First-principles data

ordered GeS$_{0.25}$Se$_{0.75}$ (space group Pc, #7), neutral selenium antisite on the sulfur site (SeS), 32-atom cell / vdW-DF-C09 / theoretical largest gap near E$_{F}$: 0.878 eV / theoretical E$_{gap}$ (HOMO-LUMO): 0.878 eV [lab value: GeS0.25Se0.75 (alloy, Pnma): band gap = 1.27 eV (nanostructure, diffuse reflectance)]
NaBC (space group P$\bar{6}$m2, #187), germanium at the boron position (GeB), 1 in 12 / DFT (r2SCAN) / theoretical largest gap near E$_{F}$: 0.491 eV / theoretical E$_{gap}$ (HOMO-LUMO): 0.000 eV